Simulation summary

When hexagonal Y<sub>3</sub>IrPt<sub>2</sub>Sn<sub>3</sub> (P-62m) is calculated with r2SCAN, the electrons per atom (filled shells, Y 4d) is 2.1, the band centre from the Fermi level (filled shells, Y 4d) is -2.62 eV, the electrons per atom (filled shells, Ir 5d) is 8.1, the band centre from the Fermi level (filled shells, Ir 5d) is -2.69 eV, the electrons per atom (filled shells, Pt 5d) is 9.0 and the band centre from the Fermi level (filled shells, Pt 5d) is -3.45 eV. We ran r2SCAN on orthorhombic Hf<sub>2</sub>Si (Pnma) and found that its states at the Fermi level is 0.76 per eV per atom. We ran r2SCAN+rVV10 on C9H6IN (P21/c) and found that its quadrupole coupling size (I) is 1886 MHz and its highest NQR line (I) is 565 MHz. When orthorhombic AgPaVS<sub>4</sub> (Imma) is calculated with r2SCAN, the distance to the next valence band of its spin is 0.00 eV. When tetragonal Sr<sub>3</sub>Co<sub>2</sub>O<sub>7</sub> (I4/mmm) is calculated with r2SCAN+U, the log moment slope with log volume is 0.27 and the hydrostatic bulk modulus is 131 GPa. When orthorhombic YbNiAl<sub>2</sub> (Cmcm) is calculated with r2SCAN, the shear modulus is 50.9 GPa, the Young's modulus is 126 GPa, the Poisson ratio is 0.23, the density is 6.75 g/cm³, the hydrostatic bulk modulus is 75.6 GPa and the universal anisotropy index is 0.77. When tetragonal Y<sub>4</sub>SnGe<sub>2</sub> (I-42d) is calculated with r2SCAN (remark: metallic, and in good metals electrons carry most of the heat), the bulk over shear modulus is 1.62, the longitudinal sound speed is 4.68 km/s, the transverse sound speed is 2.72 km/s, the mean sound speed is 3.02 km/s, the Debye temperature is 303 K and the minimum lattice thermal conductivity is 0.64 W/(m K). We ran r2SCAN on MnCo2Zn (Imm2) and found that its resistivity times mean free path along worst axis is 12.9 ×10⁻¹⁶ Ω m² and its spin polarisation of current is 90 %. When orthorhombic Y<sub>11</sub>Pt<sub>4</sub>Zn<sub>9</sub> (Cmmm) is calculated with r2SCAN, the electrons per atom (filled shells, Y 4d) is 2.4, the band centre from the Fermi level (filled shells, Y 4d) is -2.12 eV, the electrons per atom (filled shells, Pt 5d) is 9.0, the band centre from the Fermi level (filled shells, Pt 5d) is -3.71 eV, the electrons per atom (filled shells, Zn 3d) is 9.9 and the band centre from the Fermi level (filled shells, Zn 3d) is -7.20 eV. When Y6In2C (Fm-3m) is calculated with r2SCAN, the electrons per atom (filled shells, C 2p) is 3.3 and the band centre from the Fermi level (filled shells, C 2p) is -2.89 eV. We ran r2SCAN on tetragonal MgCo<sub>4</sub>P<sub>2</sub> (P4<sub>2</sub>/mnm) and found that its absorption of a small sphere in water (400 to 700 nm) is 17 μm²/μm³ and its absorption of a small sphere in water (700 to 1350 nm) is 3.9 μm²/μm³. We ran r2SCAN on trigonal SrYAgF<sub>6</sub> (P-31c) and found that its gap slope with pressure is -19.0 meV/GPa, its calculated gap slope with log volume is 0.93 eV, its calculated least direct gap slope with log volume is 0.93 eV and its hydrostatic bulk modulus is 48.8 GPa. When orthorhombic La<sub>4</sub>Ir (Cmce) is calculated with r2SCAN, the net spin moment (with spin-orbit coupling) is 0.79 μB per formula unit. When triclinic C<sub>7</sub>H<sub>13</sub>InO<sub>2</sub> (P-1) is calculated with r2SCAN+rVV10, the volume is 9 Å³/atom. In the lab, it shows a volume of 10.41 Å³/atom (293 K, diffraction). When tetragonal Ir<sub>3</sub>Pt (P4/mmm) is calculated with r2SCAN, the absorption of a small sphere in water (400 to 700 nm) is 7.4 μm²/μm³ and the absorption of a small sphere in water (700 to 1350 nm) is 1.6 μm²/μm³. When KCuZrTe2S (Cmcm) is calculated with r2SCAN+rVV10, the quadrupole coupling size (Cu) is 15.1 MHz, the highest NQR line (Cu) is 8.53 MHz, the field gradient Vzz (Zr) is -2.68 ×10²¹ V/m², the field gradient's asymmetry (Zr) is 0.14, the quadrupole coupling size (Zr) is 11.4 MHz and the highest NQR line (Zr) is 3.40 MHz. We ran HSE06 on NaSrAlF6 (Pna21) and found that its calculated least direct gap is 9.56 eV and its calculated band gap with spin-orbit coupling is 9.56 eV. We ran r2SCAN on Sc12Co5In (Immm) and found that its mean Bader charge (Co) is -2.17 e and its mean Bader charge (In) is -2.54 e. When triclinic C<sub>12</sub>H<sub>40</sub>As<sub>2</sub>Mn<sub>3</sub>N<sub>8</sub>S<sub>8</sub> (P-1) is calculated with r2SCAN+rVV10, the largest spin moment within a sphere is 4.16 μB. When cubic Ti<sub>6</sub>GaSn (Pm-3) is calculated with r2SCAN, the states at the Fermi level is 0.87 per eV per atom. We ran r2SCAN on orthorhombic MgPdGa<sub>4</sub> (Cmcm) and found that its resistivity times mean free path along worst axis is 18.4 ×10⁻¹⁶ Ω m². We ran r2SCAN on hexagonal Mg<sub>2</sub>Al (P-62m) and found that its permittivity at 633 nm (ε1) is -36 and its permittivity at 633 nm (ε2) is 26. We ran r2SCAN on tetragonal Ta<sub>2</sub>Ni<sub>2</sub>Ru (P4/mbm) and found that its colour CIELAB (L*) is 78, its colour CIELAB (a*) is 2, its colour CIELAB (b*) is -2 and its colour CIELAB (C*) is 3. When BaCa5Au6 (P2/m) is calculated with r2SCAN, the wavelength (dip in reflectance) is 480 nm and the reflectance (dip in reflectance) is 28 %. When tetragonal ordered SrAu<sub>2</sub>Sn<sub>0.5</sub>Si<sub>1.5</sub> (P-4m2) is calculated with r2SCAN, the volume is 21 Å³/atom. When orthorhombic Ba(XeF<sub>2</sub>)<sub>5</sub>(AsF<sub>6</sub>)<sub>2</sub> (Fmmm) is calculated with r2SCAN, the shear modulus is 5.7 GPa, the Young's modulus is 15.5 GPa, the Poisson ratio is 0.36, the density is 4.09 g/cm³, the hydrostatic bulk modulus is 17.6 GPa and the universal anisotropy index is 1.5. We ran r2SCAN on orthorhombic Rh<sub>5</sub>Ga<sub>2</sub>P (Pbam) and found that its states at the Fermi level is 0.58 per eV per atom. When orthorhombic Y<sub>8</sub>Ru<sub>3</sub>Au<sub>2</sub> (Cmmm) is calculated with r2SCAN, the nearest neighbours (Y–Ru) is 2.92 Å and the nearest neighbours (Y–Au) is 3.04 Å. When orthorhombic BaAuAl<sub>2</sub> (Cmcm) is calculated with r2SCAN, the shear modulus is 30.5 GPa, the Young's modulus is 77.1 GPa, the Poisson ratio is 0.26, the density is 6.35 g/cm³, the hydrostatic bulk modulus is 52.1 GPa and the universal anisotropy index is 0.81. When CoPdRh2O6 (Cmmm) is calculated with r2SCAN+U, the electrons per atom (filled shells, O 2p) is 4.9 and the band centre from the Fermi level (filled shells, O 2p) is -4.26 eV. When double perovskite Sr<sub>2</sub>YMoO<sub>6</sub> is calculated with r2SCAN+U, the field gradient Vzz (Mo) is 9.03 ×10²¹ V/m², the field gradient's asymmetry (Mo) is 0.24, the quadrupole coupling size (Mo) is 4.80 MHz and the highest NQR line (Mo) is 1.43 MHz. We ran r2SCAN+U on monoclinic Ba<sub>3</sub>Cr<sub>2</sub>O<sub>8</sub> (C2) and found that its Curie temperature is 15 K, its mean field temperature is 22 K, its Curie Weiss temperature is 22 K, its magnon bandwidth is 20 meV, its spin wave stiffness is 42 meV Å² and its exchange stiffness is 0.16 pJ/m. Experiment gives Ba3Cr2O8 (R-3m) a Curie-Weiss temperature of -6.6 K (by magnetic susceptibility, on a polycrystal).